First-principles data

| formula | space group | functional | average volume per atom [Å³/atom] | lab value |
|---|---|---|---|---|
| Al$_2$MnO$_4$ spinel | Fd$\bar{3}$m | CHGNet 0.3.0 (machine-learned potential) | 10.2 | - |
| CaCd2As2 | P-3m1 | PBE | 24.8 | volume = 23.99 Å³/atom (diffraction) |
| AuIn$_4$ | Ccce | MACE-MPA-0 (machine-learned potential) | 25.7 | - |
| BInNSb | Cm | PBE | 20.1 | - |